Calculated properties

ZrBaN2 [#129]; G0W0 with the Wannier-Mott model (from r2SCAN) (remark: with the Wannier-Mott model standing in for that equation); calculated Eg^opt (G0W0+BSE): 2.12 eV; vs experimental value: band gap 1.97 eV (polycrystal, optical absorption edge)
PaCs3O4 [#123]; HSE06; calculated band gap: 1.3 eV
KSe [#189]; HSE06; calculated minimum vertical gap between the valence and conduction bands: 2.23 eV
RbGeBO4 [P31c]; PBE; density: 4.10 g/cc; cohesive energy per atom: 5.25 eV atom⁻¹
ZrCaN2 [#166], NSP calculation; r2SCAN; heat of formation: -1.8 eV atom⁻¹
ZrHfSr2O6 [#87]; r2SCAN; net spin moment: 0.0 μ_B/atom
Zn2Mg2CsP3 [#115]; HSE06; calculated band gap: 1.8 eV
FeMnCsSb2 [#65]; r2SCAN; maximum local magnetic moment: 4.12 μB; Js: 0.00 T; magnitude of the spin polarization at the Fermi level: 0.0 %; energy gain of the FM state over the most stable alternative spin configuration: -195.6 meV per magnetic atom
Cr2KF6 [#99]; r2SCAN+U; net spin moment: 0.8 μ_B/atom
MnFrF6 [#61]; r2SCAN+U (remark: the magnetic order is undecided); net spin moment: 0.2 μ_B/atom
CrLa3As5 [#193]; PBE; heat of formation: -1.0 eV atom⁻¹
wurtzite MnO, start: HSE06; spin-polarised G₀W₀@HSE06 (with PBE+U's spin-orbit coupling added); fundamental gap from one-shot GW on top of HSE06 including spin–orbit effects: 2.63 eV; splitting between majority- and minority-spin CBMs (HSE06-based G0W0, SOC included): 0.00 eV; energy of the lowest unoccupied d state above the CBM (G0W0 on HSE06, with SOC): 3.48 eV
Mn5Na2Cl12 [#10]; r2SCAN+U+rVV10; density: 2.78 g/cc; energy relative to competing phases: 11 meV per atom
MgFeP8 [P-1]; r2SCAN+rVV10; density: 3.32 g/cc; cohesive energy per atom: 3.80 eV atom⁻¹
CdCaSb2 [#11]; r2SCAN+rVV10; net spin moment: 0.0 μ_B/atom
VTa2S6 [#8]; r2SCAN+rVV10; current spin polarization along the optimal direction: 0.0 %; maximal altermagnetic spin-splitting energy: 0.00 eV; mean altermagnetic band splitting: 0.000 eV
beta-ZrBaF6; r2SCAN+rVV10 (remark: the crystal is unstable); reaction energy for hydrolysis to HF: 0.73 eV per H₂O
EuCaNH [#166]; the free ion's multiplets; 300 K effective moment of the f-block ion in the free-ion limit: 7.9 μB
C4H4O4Br2 [#15]; r2SCAN+D4; calculated band gap: 4.0 eV
GaCsI3 [#221]; r2SCAN+rVV10; calculated band gap: 0.0 eV
BeLa2SrO5 [#140]; r2SCAN; net spin moment: 0.0 μ_B/atom
Pt4SeS3 [#115]; r2SCAN+D4; V/N: 19 Å^3/atom
NaMnF3 [R3m]; r2SCAN+U; energy gain of the lowest magnetic state found (collinear or noncollinear) over the trial's own order: 2.5 meV per magnetic atom; non-collinear energy gain ΔE at fixed cell and atomic positions: 2.2 meV per magnetic atom; angle between the nearest non-collinear spins: 120 degrees; energy gain of noncollinear order over the lowest collinear state: 2.5 meV per magnetic atom; E(lowest coplanar or collinear) − E(noncoplanar): 0.0 meV per magnetic atom; EFM − E_min (minimum over collinear and non-collinear orders): 22 meV per magnetic atom
NaNiSO4F [#15]; r2SCAN; V/N: 11 Å^3/atom